Computed values

According to r²SCAN+rVV10, AsLaSeZn [R-3m] (absolute temperature 300 K) has a median phonon group velocity (heat-carrying modes, minimum-κ direction) of 0.95 km/s and a τ_median of heat carriers along the axis of smallest κ of 96 ps. At the r²SCAN+U level, rhodochrosite (CMnO₃) (absolute temperature 300 K) shows a median mean free path of heat carriers of 15 nm, a median v_g of heat-carrying phonons of 3.1 km/s and a κ-weighted median phonon relaxation time of 4.3 ps. At the r²SCAN + spin-orbit coupling level, electrons in CuScSe₃Sr [P2₁/m] (remark: The undoped crystal's own electrons and holes change the coefficient by 10 μV/K or more up to 10¹⁸ per cm³ at 600 K and up to 10¹⁹ at 900 K, and the second set's often at heavier doping and lower temperature too. Those values hang on the gap, and on giving electrons and holes the same relaxation time. r2SCAN usually makes a gap too narrow. HSE06 gives these bands a gap of 1.27 eV) shows a thermopower at 300 K for a doping level of 1e+18 cm⁻³ of -505 μV K⁻¹, a thermopower at 300 K for a doping level of 1e+19 cm⁻³ of -308 μV K⁻¹, a thermopower at 300 K for a doping level of 1e+20 cm⁻³ of -118 μV K⁻¹ and a thermopower at 300 K for a doping level of 1e+21 cm⁻³ of -17 μV K⁻¹. According to r²SCAN+rVV10, alpha-N [Pa-3] (remark: without LO-TO splitting) has a highest optical phonon frequency at Γ of 2414 1/cm. Experiment gives it a highest zone-centre phonon of 2328 cm⁻¹ (Raman). According to r²SCAN+rVV10, NbP₂S₆ [P1] (absolute temperature 600 K) has a 100 × F_cubic/F_harmonic at classical thermal displacements of 24, a percentage contribution of four-phonon processes to the scattering of heat-carrying phonons of 12 and a tunnelling contribution as a percentage of thermal conductivity of 7. At the r²SCAN + spin-orbit coupling level, electrons in AlNbO₄ [C2/m] shows a thermopower at 600 K for a doping level of 1e+18 cm⁻³ of -703 μV K⁻¹, a thermopower at 600 K for a doping level of 1e+19 cm⁻³ of -505 μV K⁻¹, a thermopower at 600 K for a doping level of 1e+20 cm⁻³ of -310 μV K⁻¹ and a thermopower at 600 K for a doping level of 1e+21 cm⁻³ of -137 μV K⁻¹. According to r2SCAN meta-GGA, Ca2GeB2O7 [P-421m] has a maximum Pockels coefficient r_max of 0.11 pm/V, a maximum n³r of 0.60 pm/V and a max. EO figure of merit n³r/ε_r (ε_r parallel to the field) of 0.08 pm/V. At the HSE06 + spin-orbit coupling level, holes in LiNbO3-type MgO₃Ti shows a thermopower at 600 K for a doping level of 1e+18 cm⁻³ of 784 μV K⁻¹, a thermopower at 600 K for a doping level of 1e+19 cm⁻³ of 586 μV K⁻¹, a thermopower at 600 K for a doping level of 1e+20 cm⁻³ of 389 μV K⁻¹ and a thermopower at 600 K for a doping level of 1e+21 cm⁻³ of 205 μV K⁻¹.